Compound & Space group & Case & Theory & Remark & Result & lab value \\
\hline
Fr4Mg2TeSe3 & Cm & - & mTASK & - & hole mass (harmonic mean over directions) 1.682 m_e & - \\
Nb₆AgAu₃ & Amm2, orthorhombic & - & DFT (PBEsol) & - & formation energy -0.13 eV per atom & - \\
MgCd5S6 & C222 & - & BEEF-vdW & - & volume 26.0 Å³ per atom & - \\
TaFeNi₂ & Amm2, orthorhombic & - & PET-OMat-S (machine-learned potential) & - & formation energy -0.24 eV per atom & - \\
LiLuS₂ & R3̄m, rhombohedral & - & DFT-LDA & - & calculated band gap 1.56 eV & - \\
In₃GaAs₃Bi & P4/mmm, tetragonal & - & PET-OMAD-S (machine-learned potential) & - & bulk modulus 60 GPa & - \\
As₂O₃ & R3m, rhombohedral & -1% uniaxial strain along [1-100] & HSE06+D3 & - & volume 18.4 Å³ per atom & unstrained As2O3 (P21/c): volume 15.41 Å³/atom (diffraction) \\
Ga3AlN4 & P3m1 & +0.8% uniaxial strain along [0001] & PET-MAD-S 1.6 (machine-learned potential) & - & energy relative to the unstrained cell 0.813 meV/atom; uniaxial stress, positive in tension 2.832 GPa & - \\
CaHgAs & C2/m, monoclinic & - & hybrid DFT (HSE06) & - & mean distance from the Hg site to its 4 nearest neighbours 2.814 Å & - \\
Pb₂Sn₂HgS₅ & Cm, monoclinic & +1.5% biaxial strain in the (001) plane & DFT (PBEsol) & - & volume 24.9 Å³ per atom & - \\
Ge4STe3 & R3m & - & DFT (PBEsol) & - & bulk modulus 45 GPa & - \\
Y4Ag3Zn & P4/mmm & -2% biaxial strain in the (001) plane & DFT (r2SCAN) & - & volume 23.1 Å³ per atom & - \\
RbTl₃I₄ & Cmmm, orthorhombic & - & AM05 & - & calculated band gap 2.47 eV & - \\
Y₄SeO₂ & R3̄m, rhombohedral & +1% biaxial strain in the (11-20) plane & v2-sregTM & - & calculated band gap 0.00 eV & - \\
Co₆NiTa₂V₂ & P3m1, trigonal & -4.5% biaxial strain in the (0001) plane, other dimensions held & DFT (r2SCAN) & - & density of states within about 0.4 eV of the Fermi level 0.714 states/eV per atom; energy relative to the unstrained cell 103.1 meV/atom; mean in-plane stress, positive in tension -33.37 GPa & - \\
NbRu₂Fe & P4/mmm, tetragonal & - & PBEsol+SOC & - & net magnetic moment 1.02 μB per atom & - \\
Pd2Sn3 & P63/mmc & - & optB88-vdW & doubtful: it includes the strain energy of another functional's geometry & formation energy -0.41 eV per atom & - \\
SrAg₃ & Pnma, orthorhombic & - & optB88-vdW & doubtful: it includes the strain energy of another functional's geometry & energy relative to the R-3m structure -35.55 meV/atom & - \\
PtIn₃ & I4/mmm, tetragonal & - & HSE12 & - & lowest optical phonon at the zone centre (negative if imaginary) -37.95 cm⁻¹ & - \\
Pt₂B & Pnnm, orthorhombic & at 16 GPa & DFT (PBEsol) & - & calculated band gap 0.00 eV & - \\
InB₃N₃Sb & P3m1, trigonal & - & rMS-RPBEl & doubtful: it includes the strain energy of another functional's geometry & formation energy -0.25 eV per atom & - \\
Hf₃Zr₃CoBi₂ & P6̄2m, hexagonal & - & DFT (PBEsol) & - & density of states within about 0.2 eV of the Fermi level 0.741 states/eV per atom & - \\
BaIrPb & P4/nmm, tetragonal & - & PET-MAD-S 1.6 (machine-learned potential) & without LO-TO splitting & highest zone-center phonon frequency 136 cm⁻¹ & - \\
Ag₂CuPO₄ & P1, triclinic & -0.8% uniaxial strain along [001] & BEEF-vdW & - & mean electron effective mass 0.91 electron masses & - \\
Ag₂ZnSiSSe₃ & Cm, monoclinic & +2.4% biaxial strain in the (001) plane, other dimensions held & DFT (r2SCAN) & - & calculated band gap 1.14 eV & - \\
ZnGeO₃ ilmenite & - & +3% shear strain between [1-100] and [0001] & DFT (PBEsol) & - & mean electron effective mass 0.23 electron masses & - \\
CsCdAlP₂ & C2/m, monoclinic & - & r²SCAN+D3(BJ) & - & calculated band gap 1.41 eV & - \\
LuCoGa₅ & P4/mmm, tetragonal & - & PBEsol+DMFT & - & calculated band gap 0.00 eV & band gap 0 eV (a metal, no gap) \\
Co₂NiGa & P4/mmm, tetragonal & spins up-down-up-down & DFT (PBEsol) & - & mean distance to the nearest neighbour 2.451 Å & - \\
ZnNi₂Br₆ & P3̄1m, trigonal & on the lattice of CdNi2Br6 & HLE16 & - & largest spin moment on one atom 1.283 μB & - \\
Sc₄GaSeS₂ & P2/m, monoclinic & - & vdW-DF2 & - & density of states within about 0.2 eV of the Fermi level 0.479 states/eV per atom & - \\
Ti₃MoCo₂Si₂Ge & Amm2, orthorhombic & - & PBEsol+DMFT & - & largest lasting moment of a d shell in the paramagnet 0.184 μB; largest instantaneous moment of a d shell 1.721 μB; mass enhancement of the quasiparticles 1.267 & - \\